Calculated properties

rock-salt NaF [Fm-3m] by RPBE → volume 14.2 Å3/atom; vs expt.: volume 12.49 Å³/atom (341 K, diffraction)
HfTiSiGe [#47] by PET-OMat-S (machine-learned potential) → volume 17.0 Å3/atom
CoPtAl$_2$ [#4] by DFT (PBEsol) → volume 13.2 Å3/atom
SrCaCu$_3$O$_5$ [#44] by RPBE → volume 12.7 Å3/atom
α-MgH$_2$ by DFT (PBE) → volume 10.2 Å3/atom; vs expt.: volume 10.27 Å³/atom (diffraction)
Cd2Zn4S3TeSe2 [Cm] by Stillinger-Weber (force field) → volume 23.8 Å3/atom
HfGeSn4N8 [Pm] by PET-OMat-S (machine-learned potential) → volume 16.3 Å3/atom
SnGeSi$_2$O$_8$ [#1] by DFT (PBE) → volume 20.5 Å3/atom
ScGaO$_3$ [#161] by DFT-LDA → volume 10.4 Å3/atom
FeB-type TiSi by DFT (PBEsol) → volume 14.5 Å3/atom
Cd$_3$Hg$_3$SeS$_2$Te$_3$ [#8] by r2SCAN+D4 → volume 30.7 Å3/atom
La$_3$YAl$_4$O$_{12}$ [#229] by SevenNet-0+D3(BJ) (machine-learned potential) → volume 10.6 Å3/atom